{"formula": "calcium pyroantimonate (Ca2Sb2O7)", "sg": "P2_1", "xc": "DFT (PBEsol)", "K0 [GPa]": 106, "observed": "Ca2Sb2O7 (Imma): bulk modulus 154.6 GPa (295 K, high-pressure X-ray diffraction to 9.23 GPa)"}
{"formula": "Os4Pt5", "sg": "I4/mmm", "xc": "PET-OMat-S (machine-learned potential)", "K0 [GPa]": 282}
{"formula": "LaYCN2O2", "sg": "P3m1", "xc": "SevenNet-0 (machine-learned potential)", "K0 [GPa]": 109}
{"formula": "AgHfPd", "sg": "I4mm", "xc": "MACE-MPA-0 (machine-learned potential)", "K0 [GPa]": 149}
{"formula": "Sc5TiZn6", "sg": "Immm", "xc": "DFT (PBEsol)", "K0 [GPa]": 89}
{"formula": "GeSnV", "sg": "P3_112", "xc": "PET-OMat-S (machine-learned potential)", "K0 [GPa]": 121}
{"formula": "Sc4GeAsTe2", "sg": "P2/m", "xc": "PET-OMat-S (machine-learned potential)", "K0 [GPa]": 70}
{"formula": "Al2Te3", "sg": "Imm2", "case": "on the lattice of Ga2Te3", "xc": "CHGNet 0.3.0 (machine-learned potential)", "K0 [GPa]": 20}
{"formula": "AgLiP2Sr2", "sg": "P-6m2", "case": "in the LiBa2AgP2 lattice", "xc": "SOGGA11", "K0 [GPa]": 29}
{"formula": "BaSrHgGe", "sg": "F-43m", "case": "on the lattice of BaSrHgSn", "xc": "PET-OMAD-S (machine-learned potential)", "K0 [GPa]": 23}
{"formula": "HgMg2SeTe3Zn", "sg": "Pmm2", "xc": "DFT (PBEsol)", "K0 [GPa]": 43}
{"formula": "BLaPt3", "sg": "P4mm", "xc": "PET-OMat-S (machine-learned potential)", "K0 [GPa]": 161}
{"formula": "FeCo4Zn2Sn", "sg": "P4/mmm", "xc": "MACE-MPA-0 (machine-learned potential)", "K0 [GPa]": 173}
{"formula": "MgPd5Ga2", "sg": "I4/mmm", "xc": "PET-MAD-S 1.6 (machine-learned potential)", "K0 [GPa]": 131}
{"formula": "CuInPdZr", "sg": "F-43m", "case": "in the TiPdCuIn lattice", "xc": "DFT (PBEsol)", "K0 [GPa]": 211}
{"formula": "AlZnZr2", "sg": "P4/mmm", "xc": "DFT (PBEsol)", "K0 [GPa]": 111}